Calculated properties

Compound & Symmetry & System & experiment & Theory & Result \\
\hline
InScY$_{2}$Na$_{4}$S$_{8}$ & C2/m & biaxially strained by +1% in the (100) plane & - & r2SCAN & length of lattice vector a 13.41 angstrom; b-axis lattice constant 7.855 angstrom; lattice parameter c 8.057 angstrom; volumetric mass density 3.252 g/cm^3; mean nearest-neighbour distance 2.710 angstrom; shortest Y–neighbor distance in the first coordination shell 2.727 angstrom \\
SnPb$_{4}$S$_{5}$ & R$\bar{3}$m & - & - & r2SCAN & length of lattice vector a 4.202 angstrom; lattice parameter c 51.48 angstrom; volumetric mass density 7.009 g/cm^3; mean nearest-neighbour distance 2.965 angstrom \\
L12 TiAl3 & Pm-3m & - & a = 3.967 Å (metastable L1_2, AuCu3 type, made by mechanical alloying); TiAl3 (I4/mmm): density 3.3 g/cm³ & r2SCAN & length of lattice vector a 3.956 angstrom; volumetric mass density 3.455 g/cm^3; mean nearest-neighbour distance 2.797 angstrom \\
V$_{2}$Ag$_{3}$LiK$_{2}$O$_{8}$ & P$\bar{4}$ & - & - & r2SCAN & length of lattice vector a 5.642 angstrom; lattice parameter c 7.350 angstrom; volumetric mass density 4.533 g/cm^3; mean nearest-neighbour distance 1.984 angstrom; shortest Ag–neighbor distance in the first coordination shell 2.263 angstrom; longest Ag–X distance (X = first-shell neighbor) 2.335 angstrom \\
Bi2Ir2O7 & Fd-3m & +1.5% biaxial strain in the (111) plane & unstrained Bi2Ir2O7 (pyrochlore, Fd-3m): a = 10.331 Å (powder, X-ray diffraction) & r2SCAN & length of lattice vector a 10.42 angstrom; volumetric mass density 10.74 g/cm^3; mean nearest-neighbour distance 2.084 angstrom; shortest Ir–neighbor distance in the first coordination shell 2.007 angstrom; longest Ir–X distance (X = first-shell neighbor) 2.038 angstrom; ε$_{zz}$ (z normal to the (111) plane) -1.293 % \\
C$_{8}$H$_{6}$N$_{2}$O$_{2}$Te$_{4}$ & P$\bar{1}$ & biaxially strained by +1.5% in the (010) plane & - & r2SCAN+D3(BJ) & length of lattice vector a 4.306 angstrom; b-axis lattice constant 6.781 angstrom; lattice parameter c 11.70 angstrom; volumetric mass density 3.412 g/cm^3; mean nearest-neighbour distance 1.364 angstrom; shortest Te–neighbor distance in the first coordination shell 2.038 angstrom \\
C4H10Cl2N10Zn & C2/c & at 4 GPa & C4H10Cl2N10Zn (C2/c): a = 13.358, b = 9.694, c = 10.999 Å (single crystal, 120 K, single-crystal X-ray diffraction, on the paper's own axes) & r2SCAN+rVV10 & length of lattice vector a 12.48 angstrom; b-axis lattice constant 8.932 angstrom; lattice parameter c 10.38 angstrom; volumetric mass density 2.248 g/cm^3; mean nearest-neighbour distance 1.244 angstrom; shortest Zn–neighbor distance in the first coordination shell 1.975 angstrom \\
W4Ge3Si5 & Cm & - & - & r2SCAN & length of lattice vector a 7.938 angstrom; b-axis lattice constant 4.604 angstrom; lattice parameter c 9.217 angstrom; volumetric mass density 10.78 g/cm^3; mean nearest-neighbour distance 2.605 angstrom; β (conventional cell) 90.00 ° \\
Zr$_{2}$Ba$_{2}$N$_{5}$ & P4/mmm & - & - & r2SCAN & length of lattice vector a 4.184 angstrom; lattice parameter c 9.084 angstrom; volumetric mass density 5.505 g/cm^3; mean nearest-neighbour distance 2.290 angstrom \\
PbMgSSe & R-3m & - & - & HSE06 & length of lattice vector a 4.004 angstrom; lattice parameter c 40.20 angstrom; volumetric mass density 6.116 g/cm^3; mean nearest-neighbour distance 2.808 angstrom \\
C$_{10}$H$_{6}$Cl$_{2}$AuI$_{4}$N$_{2}$ & P$\bar{1}$ & - & - & r2SCAN+D3(BJ) & length of lattice vector a 6.744 angstrom; b-axis lattice constant 8.584 angstrom; lattice parameter c 8.827 angstrom; volumetric mass density 3.469 g/cm^3; mean nearest-neighbour distance 1.465 angstrom; shortest H–neighbor distance in the first coordination shell 1.080 angstrom \\
Bi$_{3}$SnGaZn & Imm2 & - & - & r2SCAN & length of lattice vector a 4.586 angstrom; b-axis lattice constant 4.615 angstrom; lattice parameter c 19.24 angstrom; volumetric mass density 7.184 g/cm^3; mean nearest-neighbour distance 2.770 angstrom; shortest Zn–neighbor distance in the first coordination shell 2.714 angstrom \\
Cd$_{3}$SSe$_{2}$ & P3m1 & under uniaxial strain of +2.4% in the [0001] direction & - & r2SCAN & length of lattice vector a 4.250 angstrom; lattice parameter c 21.46 angstrom; volumetric mass density 5.216 g/cm^3; mean nearest-neighbour distance 2.610 angstrom; shortest Se–neighbor distance in the first coordination shell 2.647 angstrom; longest Se–X distance (X = first-shell neighbor) 2.682 angstrom \\
Al$_{4}$NiRu$_{3}$ & Cmmm & under uniaxial strain of +0.8% in the [001] direction & - & r2SCAN & length of lattice vector a 5.859 angstrom; b-axis lattice constant 11.71 angstrom; lattice parameter c 3.025 angstrom; volumetric mass density 7.516 g/cm^3; mean nearest-neighbour distance 2.541 angstrom; shortest Ni–neighbor distance in the first coordination shell 2.578 angstrom \\
carbon diselenide (CSe$_{2}$) & Cmce & pressure: 4 GPa & - & r2SCAN+D3(BJ) & length of lattice vector a 5.860 angstrom; b-axis lattice constant 5.335 angstrom; lattice parameter c 8.581 angstrom; volumetric mass density 4.208 g/cm^3; mean nearest-neighbour distance 1.690 angstrom \\
Zn7S5SeTe & R3m & +0.5% uniaxial strain along [0001] & - & HSE06 & length of lattice vector a 3.931 angstrom; lattice parameter c 68.05 angstrom; volumetric mass density 4.511 g/cm^3; mean nearest-neighbour distance 2.381 angstrom; shortest S–neighbor distance in the first coordination shell 2.339 angstrom; longest S–X distance (X = first-shell neighbor) 2.389 angstrom \\
TaTiO$_{4}$ & I$\bar{4}$m2 & - & - & r2SCAN & length of lattice vector a 3.911 angstrom; lattice parameter c 9.851 angstrom; volumetric mass density 6.455 g/cm^3; mean nearest-neighbour distance 1.992 angstrom; shortest Ta–neighbor distance in the first coordination shell 1.985 angstrom; longest Ta–X distance (X = first-shell neighbor) 1.993 angstrom \\
CuSrS$_{2}$ & Cmcm & - & - & r2SCAN & length of lattice vector a 4.150 angstrom; b-axis lattice constant 19.41 angstrom; lattice parameter c 4.582 angstrom; volumetric mass density 3.874 g/cm^3; mean nearest-neighbour distance 2.418 angstrom \\
OsBi6O12 & R-3 & at 12 GPa & - & r2SCAN & length of lattice vector a 9.993 angstrom; lattice parameter c 9.073 angstrom; volumetric mass density 10.39 g/cm^3; mean nearest-neighbour distance 2.083 angstrom; shortest Os–neighbor distance in the first coordination shell 1.928 angstrom; longest Os–X distance (X = first-shell neighbor) 1.928 angstrom \\
Li5AgO4 & C2/m & - & - & r2SCAN & length of lattice vector a 4.673 angstrom; b-axis lattice constant 9.476 angstrom; lattice parameter c 4.649 angstrom; volumetric mass density 3.412 g/cm^3; mean nearest-neighbour distance 1.947 angstrom; β (conventional cell) 102.4 ° \\
Ga$_{3}$AuZr$_{2}$ & R$\bar{3}$m & - & - & r2SCAN & length of lattice vector a 5.297 angstrom; lattice parameter c 12.92 angstrom; volumetric mass density 9.342 g/cm^3; mean nearest-neighbour distance 2.791 angstrom \\
SnCd$_{2}$Cu$_{4}$SiS$_{2}$Se$_{6}$ & Cm & under uniaxial strain of +2% in the [001] direction & - & HSE06 & length of lattice vector a 10.96 angstrom; b-axis lattice constant 8.144 angstrom; lattice parameter c 8.265 angstrom; volumetric mass density 5.240 g/cm^3; mean nearest-neighbour distance 2.363 angstrom; shortest Sn–neighbor distance in the first coordination shell 2.424 angstrom \\
Fe$_{3}$RuTi$_{4}$ & I4/mmm & - & - & r2SCAN & length of lattice vector a 4.209 angstrom; lattice parameter c 23.83 angstrom; volumetric mass density 7.238 g/cm^3; mean nearest-neighbour distance 2.569 angstrom; shortest Fe–neighbor distance in the first coordination shell 2.558 angstrom; longest Fe–X distance (X = first-shell neighbor) 2.593 angstrom \\
Pb$_{2}$HgCa$_{4}$ & R$\bar{3}$m & - & - & PBEsol & length of lattice vector a 5.364 angstrom; lattice parameter c 26.22 angstrom; volumetric mass density 5.912 g/cm^3; mean nearest-neighbour distance 3.258 angstrom \\
CuKRb$_{2}$Cs$_{2}$Sb$_{2}$ & R$\bar{3}$m & biaxially strained by -2% in the (10$\bar{1}$0) plane & - & HSE06 & length of lattice vector a 6.371 angstrom; lattice parameter c 28.41 angstrom; volumetric mass density 3.983 g/cm^3; mean nearest-neighbour distance 3.248 angstrom; shortest K–neighbor distance in the first coordination shell 3.895 angstrom; longest K–X distance (X = first-shell neighbor) 4.425 angstrom \\
Fe$_{2}$Pr$_{2}$O$_{3}$Se$_{2}$ & I4/mmm & - & a = 4.045 Å & PBEsol & length of lattice vector a 3.938 angstrom; lattice parameter c 17.91 angstrom; volumetric mass density 7.170 g/cm^3; mean nearest-neighbour distance 2.267 angstrom \\
Ag$_{3}$V & Pm$\bar{3}$m & - & - & r2SCAN & length of lattice vector a 4.107 angstrom; volumetric mass density 8.978 g/cm^3; mean nearest-neighbour distance 2.904 angstrom \\
Au$_{4}$CdMg$_{3}$Ba$_{3}$ & Cm & - & - & PBEsol & length of lattice vector a 17.55 angstrom; b-axis lattice constant 4.490 angstrom; lattice parameter c 8.270 angstrom; volumetric mass density 7.971 g/cm^3; mean nearest-neighbour distance 2.964 angstrom; β (conventional cell) 117.7 ° \\
Fe3Ni2 & P4/mmm & - & - & r2SCAN & length of lattice vector a 2.506 angstrom; lattice parameter c 18.04 angstrom; volumetric mass density 8.351 g/cm^3; mean nearest-neighbour distance 2.502 angstrom; shortest Fe–neighbor distance in the first coordination shell 2.499 angstrom; longest Fe–X distance (X = first-shell neighbor) 2.630 angstrom \\
AlNiPdHf & P$\bar{6}$m2 & - & - & r2SCAN & length of lattice vector a 4.152 angstrom; lattice parameter c 8.308 angstrom; volumetric mass density 9.925 g/cm^3; mean nearest-neighbour distance 2.558 angstrom \\
ZnHgSe$_{2}$ & Cm & under uniaxial strain of -0.75% in the [11$\bar{2}$0] direction & - & HSE06 & length of lattice vector a 7.228 angstrom; b-axis lattice constant 4.197 angstrom; lattice parameter c 7.305 angstrom; volumetric mass density 6.725 g/cm^3; mean nearest-neighbour distance 2.519 angstrom; shortest Se–neighbor distance in the first coordination shell 2.459 angstrom \\
Sc$_{2}$CI$_{2}$ & P$\bar{3}$m1 & biaxially strained by -0.5% in the (0001) plane & - & HSE06+D3 & length of lattice vector a 3.614 angstrom; lattice parameter c 10.21 angstrom; volumetric mass density 5.113 g/cm^3; mean nearest-neighbour distance 2.607 angstrom; shortest Sc–neighbor distance in the first coordination shell 2.397 angstrom; longest Sc–X distance (X = first-shell neighbor) 2.397 angstrom \\